DFT results

A two-dimensional structure of SnSSe (biaxial in-plane strain ε = +6%) was studied in PBE+SOC (remark: doubtful), where its VBM depth below vacuum equals 6.46 eV.
Within revPBE+D3(BJ), SnO (Pmn2₁) (uniaxially strained by -1% along [001]) (remark: doubtful: it relaxed to a cell whose proportions differ from the given one's by over 8%) is found to have a harmonic mean of the directional hole effective masses of 1.013 m_0, an elastic strain energy of 0.179 meV per atom and a uniaxial stress (tension positive) of -0.316 GPa.
ScTe (P6₃/mmc) (uniaxially strained by +1% along [0001]) was studied in r²SCAN, where its elastic strain energy equals 0.422 meV per atom and its uniaxial stress (tension positive) equals 0.575 GPa.
Within GGA-PBEsol, Cu₂Ba₂CS (P6̄m2) is found to have a near-Fermi-level density of states (DOS, window half-width ≈ 0.2 eV) of 0.320 states/eV per atom.
CaFCl (P4/nmm) (+1.5% biaxial strain in (001), no Poisson relaxation) was studied in LDA, where its CBM effective mass equals 0.61 m_0.
Within r2SCAN+rVV10, SnZrS₄ (P3̄m1) is found to have a formation energy from the elements of -1.24 eV atom⁻¹.
Within PBE+D3(BJ), FeNbAs2Cl2 (P-6m2) (+2% biaxial strain in the (0001) plane) is found to have a V/N of 18.1 Å³ per atom.
Within MACE-MPA-0 (machine-learned potential), Al₂RhIr (P4/mmm) is found to have a formation energy from the elements of -1.03 eV atom⁻¹.
Within PET-MAD-S 1.6 (machine-learned potential), SnMo₆S₈ (R3̄) (uniaxially strained by +0.8% along [0001]) is found to have a V/N of 19.0 Å³ per atom. When unstrained SnMo6S8 (R-3) is measured, the volume is 18.43 Å³/atom (diffraction).
Within PET-OMat-S (machine-learned potential), Cu2MgWO6 (R3) (remark: without LO-TO splitting) is found to have a highest optical phonon frequency at Γ of 739 1/cm.
Within HSE06@PBE, MoSSe (P63mc) (+2.25% biaxial strain in the (0001) plane, other dimensions held) is found to have a calculated minimum direct band gap of 1.827 eV.
Within PBE0@PBE, Ba₃B₂N₄ (P2₁2₁2₁) ((001) biaxial strain, ε = +2.4%) is found to have a calculated minimum direct band gap of 4.550 eV.
Ga₂In₂SSe₃ (P3m1) ((0001) biaxial strain, ε = -1%) was studied in LDA, where its elastic strain energy equals 1.658 meV per atom and its mean in-plane stress σ_∥ (positive = tensile) equals -1.073 GPa.
Within LAK, Sn₂AlGaMn₂ (P4mm) (ferromagnetic configuration) is found to have a net spin moment of 1.03 μ_B/atom.
CrVO4-type PVO₄ (spin-restricted) was studied in GGA-PBE (remark: doubtful), where its near-Fermi-level density of states (DOS, window half-width ≈ 0.4 eV) equals 0.628 states/eV per atom.
Within GGA-PBE, GaScO₃ (R32) is found to have an elastic tensor component C33 of 271.3 GPa, an elastic tensor component C44 of 69.04 GPa, a VRH Poisson's ratio of 0.315, an aggregate compressional wave velocity V_P of 7.653 km s⁻¹, a polycrystalline transverse sound velocity of 3.979 km s⁻¹ and a Θ_D (elastic) of 595.0 K.